Q: What does DFT (r2SCAN) give for O<sub>6</sub>Si<sub>2</sub>Zr [Immm]?
A: The cell volume per atom is 10.6 Å³ per atom.

Task: estimate the PBE+D3(BJ) result for ordered AlTe<sub>0.25</sub>Se<sub>0.5</sub>S<sub>0.25</sub> [P3m1] (+0.75% biaxial strain in the (0001) plane) (remark: without LO-TO splitting).
Answer: highest optical phonon frequency at Γ 458 1/cm

Q: What does PET-OMat-S (machine-learned potential) give for Al<sub>4</sub>Cu<sub>3</sub>Ni [R3]?
A: The elastic stiffness constant C<sub>44</sub> is 29.60 GPa, the polycrystalline Poisson's ratio ν (Hill average) is 0.410, the isotropic aggregate V<sub>P</sub> is 5.273 km/s, the polycrystalline transverse sound velocity is 2.058 km/s and the Debye temperature derived from elastic moduli is 293.8 K.

Q: What does DFT (PBE) give for Hf<sub>2</sub>S<sub>6</sub>Zr [Immm]?
A: The ΔE<sub>f</sub> is -1.24 eV per atom.

Q: What does DFT (PBEsol) give for Ba<sub>2</sub>O<sub>6</sub>ScTa [P4/mmm] (P4/mmm order with 67% unlike pairs)?
A: The energy relative to the Pmm2 ordering is -34.01 meV per atom.

Q: What does DFT (PBEsol) give for ordered In<sub>0.25</sub>Ga<sub>0.25</sub>Al<sub>0.5</sub>N [P-42m] (-0.5% biaxial strain in the (001) plane)?
A: The calculated energy band gap is 1.90 eV.

Q: What does DFT (PBEsol) give for InLiO<sub>6</sub>Sn<sub>2</sub> [Pmm2]?
A: The average electron effective mass is 0.22 m0.

Q: What does DFT (PBE) give for Ti2CoSi [F-43m] (-1% biaxial strain in the (001) plane)?
A: The magnetic moment is 0.75 μ_B/atom.

Q: What does Stillinger-Weber (force field) give for Zn6S5Te [P3m1]?
A: The cell volume per atom is 21.5 Å³ per atom.

Task: estimate the DFT (r2SCAN) result for zinc-blende Si<sub>0.5</sub>Ge<sub>0.5</sub>.
Answer: cell volume per atom 21.3 Å³ per atom

Task: estimate the PBE+D3 result for BiSb [P21/m] (-2% uniaxial strain along [001]) (remark: doubtful).
Answer: elastic strain energy 3.599 meV per atom

Task: estimate the DFT (PBE) result for NbP<sub>2</sub>V [P3m1] (at 6 GPa).
Answer: cell volume per atom 17.4 Å³ per atom

Q: What does Stillinger-Weber (force field) give for CdHgS2 [R3m] (+1% uniaxial strain along [11-20])?
A: The cell volume per atom is 25.1 Å³ per atom.

In the lab, InSb (F-43m) shows a volume of 34.12 Å³/atom (diffraction).
Task: estimate the SevenNet-0+D3(BJ) (machine-learned potential) result for zinc-blende InSb [F-43m].
Answer: cell volume per atom 35.1 Å³ per atom

Q: What does DFT (PBEsol) give for Cu<sub>3</sub>Ir [Cmmm] (at 4 GPa)?
A: The cell volume per atom is 12.2 Å³ per atom.

Task: estimate the DFT (PBEsol) result for CaCu5-type SrCu5 [P6/mmm].
Answer: ΔE<sub>f</sub> -0.05 eV per atom